crystal & space group & case & expt. & functional & V/N [Å^3/atom] \\
\hline
Nb₅V₂Ni₆ & R-3m, No. 166 & - & - & DFT-PBE & 14.0 \\
TaNbSi₂ & R-3m, No. 166 & - & - & DFT-PBEsol & 16.6 \\
L10 NiFe & - & ε_biax = +0.5% in the (001) plane & unstrained NiFe (P4/mmm): volume 11.49 Å³/atom (diffraction) & PET-OMat-S (machine-learned potential) & 11.2 \\
Pb2Cd2SeTe3 & Pmmm & - & - & DFT (LDA) & 28.1 \\
MgZn₂O₃ & I-4m2, No. 119 & ε_biax = +2.4% in the (001) plane & - & DFT-PBEsol & 11.9 \\
YSc₃InN₅ & Imm2, No. 44 & - & - & DFT-r2SCAN & 12.4 \\
BaSrHf₂O₆ & P4/mmm, No. 123 & ordered P4/mmm structure with 67% unlike-atom pairs & - & DFT-r2SCAN & 14.1 \\
LaPd2Ge2 & I4/mmm & -4.5% uniaxial strain along [001] & - & optB88-vdW & 20.1 \\